Computed values

Formula  Symmetry  System  Functional  Remark  Result  experimental value
Pt3Hg3Mg2  Pm, monoclinic  -  DFT (PBE)  -  density 13.24 g/cm^3; avg. NN distance r_NN 2.763 angstrom; lattice parameter a 4.985 angstrom; cell parameter along the b axis 4.546 angstrom; length of lattice vector c 6.848 angstrom; β angle of the conventional unit cell 93.15 deg  -
GaAlO3  Cm, monoclinic  +1% biaxial strain in the (001) plane  SevenNet-l3i5 (machine-learned potential)  -  energy relative to the unstrained structure 2.219 meV atom⁻¹; ⟨σ_∥⟩ (tension positive) 3.433 GPa  -
LaMnFeGe2  I-4m2, tetragonal  +4.5% uniaxial strain along [110]  RPBE  -  total magnetic moment per atom 0.91 μ_B/atom  -
Si3P4  I-43d, cubic  -  DFT (PBEsol)  -  volume per atom 18.0 A^3/atom  -
fluorite-type plumbous fluoride  -  -  DFT (PBE)  -  volume per atom 18.0 A^3/atom  volume = 18.02 Å³/atom (diffraction)
Sr2HfRuO6  I4/m, tetragonal  +2.4% uniaxial strain along [110]  revPBE  -  density of electronic states g(E) within roughly 0.2 eV on either side of the Fermi level 0.283 states/eV per atom; spin polarization near E_F -98.52 %; maximum site-projected spin moment 1.348 Bohr magnetons  -
ordered Ga0.75Al0.25P0.5As0.5  P3m1, trigonal  -  optB88-vdW  doubtful: it includes the strain energy of another functional's geometry  formation energy from the elements -0.44 eV/atom  -
TmCo2Si  Pnma, orthorhombic  -  DFT (PBE)  -  lattice parameter a 6.783 angstrom; cell parameter along the b axis 6.441 angstrom; length of lattice vector c 5.314 angstrom  -